Computed values

DFT-r2SCAN predicts that monoclinic MgNb2Rh3Bi3 in Cc has a cell volume per atom of 21 Å^3/atom.

DFT-r2SCAN predicts that monoclinic Li3Ca2OsO6 in C2/m has a cell volume per atom of 11 Å^3/atom.

DFT-r2SCAN gives Co2Ta9S6 in P-62m a cell volume per atom of 18 Å^3/atom. Experiment gives Co2Ta9S6 (P-62m) a volume of 17.57 Å³/atom (diffraction).

DFT-r2SCAN predicts that orthorhombic Nb5Ru6Cu in Immm has a cell volume per atom of 15 Å^3/atom.

DFT-r2SCAN predicts that rhombohedral ZnThN2 in R-3m has a cell volume per atom of 18 Å^3/atom.

DFT-r2SCAN gives monoclinic VRuPt3 in C2/m a cell volume per atom of 14 Å^3/atom.

DFT-r2SCAN gives sulvanite-type copper tantalum sulfide a cell volume per atom of 21 Å^3/atom.

r2SCAN+rVV10 predicts that monoclinic PaOI in C2/m has a cell volume per atom of 24 Å^3/atom.

r2SCAN+rVV10 predicts that triclinic C15H10Cl2O2 in P-1 has a cell volume per atom of 11 Å^3/atom.

DFT-r2SCAN predicts that Zn2In2F7 in C2/m has a cell volume per atom of 13 Å^3/atom.

r2SCAN+rVV10 predicts that triclinic C8H16N2O8S2 in P-1 has a cell volume per atom of 9 Å^3/atom. In the lab, C8H16N2O8S2 (P-1) shows a volume of 9.32 Å³/atom (295 K, diffraction).

DFT-r2SCAN gives tetragonal BaRu2Ga2B in P4/mmm a cell volume per atom of 18 Å^3/atom.